{"formula": "trigonal CaPbTeO6", "sg": "P312", "case": "on the lattice of SrPbTeO6", "xc": "DFT-r2SCAN", "single-crystal elastic constant C13 [GPa]": 22.88, "single-crystal elastic constant C33 [GPa]": 72.14, "single-crystal elastic constant C44 [GPa]": 23.83, "ν_VRH": 0.276, "speed of sound (longitudinal, polycrystalline) [km/s]": 4.449, "aggregate shear-wave velocity V_S [km/s]": 2.474}
{"formula": "cubic CsNaMnH6", "sg": "F-43m", "xc": "DFT (LDA)", "magnetization M [μB/atom]": 0.3}
{"formula": "CoNi", "sg": "R-3m", "expt.": "CoNi (Fm-3m): ordered moment 1.8 μB (for Co, neutron diffraction)", "xc": "DFT-r2SCAN", "density of electronic states g(E) within roughly 0.2 eV on either side of the Fermi level [states/eV per atom]": 1.018, "average v_F [10⁵ m/s]": 3.773, "degree of spin polarisation around E_F [%]": -74.12, "maximum local spin moment [μB]": 1.944, "relative energy vs. the P4/nmm polymorph [meV per atom]": 12.82}
{"formula": "hexagonal WSi2", "sg": "P6222", "case": "+1% uniaxial strain along [0001]", "expt.": "unstrained WSi2 (I4/mmm): volume 13.48 Å³/atom (diffraction)", "xc": "PET-OMat-S (machine-learned potential)", "average volume per atom [Å^3/atom]": 14}
{"formula": "tetragonal La3V2O7", "sg": "I4/mmm", "xc": "CHGNet 0.3.0 (machine-learned potential)", "remark": "not the ground state", "average volume per atom [Å^3/atom]": 14}
{"formula": "monoclinic K2TiBr4I2", "sg": "C2/m", "xc": "DFT-r2SCAN", "ΔE_f [eV atom⁻¹]": -1.7}
{"formula": "rhombohedral SrAl2As2", "sg": "R-3m", "xc": "HSEsol", "calculated band gap E_g [eV]": 0.6}
{"formula": "IrMoO5", "sg": "Amm2", "case": "at 4 GPa", "xc": "DFT (LDA)", "density of electronic states g(E) within roughly 0.2 eV on either side of the Fermi level [states/eV per atom]": 0.269}
{"formula": "orthorhombic TiTaCr", "sg": "Imma", "xc": "PBEsol+DMFT", "largest long-lived d-shell local moment in the paramagnetic state [μB]": 0.194, "maximum equal-time d-shell moment [μB]": 2.002, "quasiparticle mass enhancement factor m*/m_b": 1.161}
{"formula": "tetragonal Al5P2As3", "sg": "I-4m2", "xc": "DFT-PBEsol", "average volume per atom [Å^3/atom]": 22}
{"formula": "δ3-MoN", "case": "at 20 GPa", "xc": "DFT-r2SCAN", "density of electronic states g(E) within roughly 0.4 eV on either side of the Fermi level [states/eV per atom]": 0.357}
{"formula": "monoclinic ScBi3Ru2O9", "sg": "C2/m", "xc": "DFT-PBEsol", "density of electronic states g(E) within roughly 0.4 eV on either side of the Fermi level [states/eV per atom]": 0.441, "degree of spin polarisation around E_F [%]": -29.82, "maximum local spin moment [μB]": 0.623}
{"formula": "cubic MnFe", "sg": "Pm-3m", "xc": "DFT-PBEsol", "remark": "without LO-TO splitting", "maximum zone-center phonon frequency (no LO-TO splitting) [1/cm]": 260}
{"formula": "cubic Fr2NiF6", "sg": "Fm-3m", "xc": "BEEF-vdW", "remark": "doubtful: it includes the strain energy of another functional's geometry", "ΔE_f [eV atom⁻¹]": -2.3}
{"formula": "rhombohedral Ta3Ti5", "sg": "R32", "case": "on the lattice of Ta3W5", "xc": "DFT-r2SCAN", "avg. NN distance r_NN [Å]": 2.634, "avg. 1NN shell distance (Ti site) [Å]": 2.951}
{"formula": "cubic Cu2MoO4", "sg": "Fd-3m", "xc": "DFT-PBEsol", "m_e* [mₑ]": 1.11}